First-principles data

compound  space group  case  functional  remark  result  experiment
YCo₃B₂  P6/mmm  +3% biaxial strain in the (0001) plane  PBE  -  cell parameter a 5.150 Å; c-axis length 2.933 Å; crystal density 7.081 g/cm3; mean NN distance 2.229 Å; d_min(Y–first shell) 2.933 Å; distance from Y to its farthest first-shell neighbor 2.974 Å  unstrained YCo3B2 (P6/mmm): a = 5.033 Å (298 K)
NbPtSi₂  P2₁/m  at 6 GPa  PBEsol  -  cell parameter a 4.847 Å; lattice parameter b 3.248 Å; c-axis length 7.454 Å; crystal density 9.812 g/cm3; mean NN distance 2.412 Å; mean bond length between the Pt site and its 6 nearest neighbours 2.564 Å  -
Mg3ZnS3Se  Pmm2  -2% biaxial strain in the (001) plane  PBEsol  -  cell parameter a 3.902 Å; lattice parameter b 7.877 Å; c-axis length 5.768 Å; crystal density 2.936 g/cm3; mean NN distance 2.400 Å; d_min(S–first shell) 2.337 Å  -
GeBi₂Se₂Te₂  R-3m  -  rVV10  -  cell parameter a 4.276 Å; c-axis length 39.97 Å; crystal density 7.112 g/cm3; mean NN distance 2.998 Å  -
NbSb₂  C2/m  -  r²SCAN  -  cell parameter a 10.29 Å; lattice parameter b 3.675 Å; c-axis length 8.397 Å; crystal density 8.138 g/cm3; mean NN distance 2.864 Å; lattice angle β of the conventional cell 120.1 deg  a = 10.237, b = 3.631, c = 8.331 Å (polycrystal, 295 K, X-ray diffraction, on the paper's own axes), density 8.22 g/cm³ (monoclinic)
KAlMo₂O₈  P-3m1  +2.4% biaxial strain in the (0001) plane  PBE  -  cell parameter a 5.743 Å; c-axis length 7.189 Å; crystal density 3.121 g/cm3; mean NN distance 1.885 Å; d_min(K–first shell) 2.958 Å; distance from K to its farthest first-shell neighbor 3.860 Å  unstrained KAlMo2O8 (P-3m1): a = 5.545, c = 7.07 Å (X-ray diffraction), density 3.42 g/cm³ (directly measured density)
Co₂Ni₃Si₁₀  I4/mmm  -  r²SCAN  -  cell parameter a 3.773 Å; c-axis length 26.69 Å; crystal density 5.025 g/cm3; mean NN distance 2.298 Å  -
D022 TiAl3  I4/mmm  -  LDA  -  cell parameter a 3.781 Å; c-axis length 8.491 Å; crystal density 3.525 g/cm3; mean NN distance 2.673 Å  a = 3.848 Å (tetragonal), density 3.37 g/cm³ (tetragonal)
Cd₄S₂SeTe  R3m  +2% biaxial strain in the (0001) plane  PBEsol  -  cell parameter a 4.366 Å; c-axis length 41.39 Å; crystal density 5.251 g/cm3; mean NN distance 2.591 Å; d_min(Cd–first shell) 2.519 Å; distance from Cd to its farthest first-shell neighbor 2.811 Å  -
TaNbO5  P2/m  -  PBEsol  -  cell parameter a 5.681 Å; lattice parameter b 3.559 Å; c-axis length 11.98 Å; crystal density 4.851 g/cm3; mean NN distance 1.856 Å; lattice angle β of the conventional cell 90.06 deg  -
MoFe  Cmme  -1% uniaxial strain along [100]  PBEsol  -  cell parameter a 3.072 Å; lattice parameter b 4.184 Å; c-axis length 8.240 Å; crystal density 9.520 g/cm3; mean NN distance 2.484 Å; d_min(Mo–first shell) 2.563 Å  unstrained MoFe (P42/mnm): density 9 g/cm³
CsLuC₂O₆  C2/c  -2% uniaxial strain along [100]  r²SCAN  -  cell parameter a 8.824 Å; lattice parameter b 9.899 Å; c-axis length 7.445 Å; crystal density 4.709 g/cm3; mean NN distance 1.548 Å; d_min(O–first shell) 1.286 Å  -
In₃Ga₂P₃As₂  R3m  at 2 GPa  PBEsol  -  cell parameter a 4.053 Å; c-axis length 49.87 Å; crystal density 5.103 g/cm3; mean NN distance 2.466 Å; d_min(In–first shell) 2.502 Å; distance from In to its farthest first-shell neighbor 2.547 Å  -
CoAg  P3m1  spins ferromagnetic  PBEsol  -  cell parameter a 2.679 Å; c-axis length 8.789 Å; crystal density 10.14 g/cm3; mean NN distance 2.521 Å  -
ZrTiSi₂  Pmm2  -  PBE  -  cell parameter a 3.781 Å; lattice parameter b 3.873 Å; c-axis length 4.486 Å; crystal density 4.936 g/cm3; mean NN distance 2.708 Å  -
TlGaSe₂  I222  -  PBE  -  cell parameter a 6.800 Å; lattice parameter b 7.914 Å; c-axis length 8.197 Å; crystal density 6.505 g/cm3; mean NN distance 2.716 Å; d_min(Ga–first shell) 2.467 Å  TlGaSe2 (C2/c): density 6.4 g/cm³
BaSrCa₂Ti₄O₁₂  I4/mmm  +3% biaxial strain in the (001) plane  PBE  -  cell parameter a 5.729 Å; c-axis length 15.44 Å; crystal density 4.511 g/cm3; mean NN distance 2.125 Å; d_min(Ti–first shell) 1.892 Å; distance from Ti to its farthest first-shell neighbor 2.026 Å  -
In₂Ga₃P₂As₃  Imm2  -  PBEsol  -  cell parameter a 4.043 Å; lattice parameter b 4.064 Å; c-axis length 28.85 Å; crystal density 5.084 g/cm3; mean NN distance 2.449 Å; d_min(Ga–first shell) 2.397 Å  -
NaNi₂BiO₄  P4/nmm  -  PBE+U  -  cell parameter a 7.422 Å; c-axis length 4.364 Å  -
MnRh₃Pd₃P₄  Amm2  -  PBE  -  cell parameter a 3.484 Å; lattice parameter b 7.214 Å; c-axis length 12.49 Å  -
FeCo₃  Cmmm  -1.2% biaxial strain in the (001) plane  PBEsol  -  cell parameter a 4.880 Å; lattice parameter b 6.868 Å; c-axis length 2.500 Å; crystal density 9.220 g/cm3; mean NN distance 2.440 Å; d_min(Co–first shell) 2.440 Å  -
rocksalt SrTe  -  -  PBEsol  -  cell parameter a 6.614 Å; crystal density 4.940 g/cm3; mean NN distance 3.307 Å; d_min(Sr–first shell) 3.307 Å; distance from Sr to its farthest first-shell neighbor 3.307 Å  a = 6.66 Å (NaCl type, 298 K), density 4.83 g/cm³ (rock-salt)
ZrNiAs  Pnma  -  PBE  -  cell parameter a 6.515 Å; lattice parameter b 3.896 Å; c-axis length 7.340 Å  -
inverse spinel MgGa2O4  Imma  -  PBEsol  -  cell parameter a 5.826 Å; lattice parameter b 5.917 Å; c-axis length 8.258 Å; crystal density 5.315 g/cm3; mean NN distance 1.912 Å; d_min(Mg–first shell) 2.038 Å  MgGa2O4 (spinel, Fd-3m): density 5.317 g/cm³ (single crystal, X-ray density)
MnCoPtNi  Pmmm  +1.5% biaxial strain in the (001) plane  PBE  -  cell parameter a 3.736 Å; lattice parameter b 3.750 Å; c-axis length 3.679 Å; crystal density 11.85 g/cm3; mean NN distance 2.622 Å; d_min(Ni–first shell) 2.622 Å  -
Sn2GeSi  Pmm2  -1% uniaxial strain along [001]  PBE  -  cell parameter a 4.299 Å; lattice parameter b 4.358 Å; c-axis length 6.129 Å; crystal density 4.890 g/cm3; mean NN distance 2.584 Å; d_min(Ge–first shell) 2.515 Å  -
Mn₂Ni₄InGa  R-3m  -  PBEsol  -  cell parameter a 4.116 Å; c-axis length 20.36 Å; crystal density 8.825 g/cm3; mean NN distance 2.448 Å; d_min(Mn–first shell) 2.450 Å; distance from Mn to its farthest first-shell neighbor 2.932 Å  -
PtNiSi₂  Pmn2₁  -0.5% uniaxial strain along [010]  PBEsol  -  cell parameter a 3.485 Å; lattice parameter b 5.333 Å; c-axis length 5.780 Å; crystal density 9.582 g/cm3; mean NN distance 2.345 Å; d_min(Pt–first shell) 2.341 Å  -
KTl₂FeF₆  Fm-3m  -  PBE+U  -  cell parameter a 9.021 Å  -
CoNi₇Si₄  P-3m1  at 20 GPa  PBE  -  cell parameter a 3.811 Å; c-axis length 9.644 Å; crystal density 7.968 g/cm3; mean NN distance 2.272 Å; d_min(Co–first shell) 2.414 Å; distance from Co to its farthest first-shell neighbor 2.542 Å  -
Cr2HF  P-4m2  -  PBE  not the ground state  cell parameter a 2.848 Å; c-axis length 5.255 Å; crystal density 4.830 g/cm3; mean NN distance 1.841 Å; d_min(Cr–first shell) 1.728 Å; distance from Cr to its farthest first-shell neighbor 1.728 Å  -
PtNiAl₃  P3m1  -  PBE  -  cell parameter a 4.146 Å; c-axis length 5.086 Å; crystal density 7.342 g/cm3; mean NN distance 2.489 Å; d_min(Al–first shell) 2.461 Å; distance from Al to its farthest first-shell neighbor 3.083 Å  -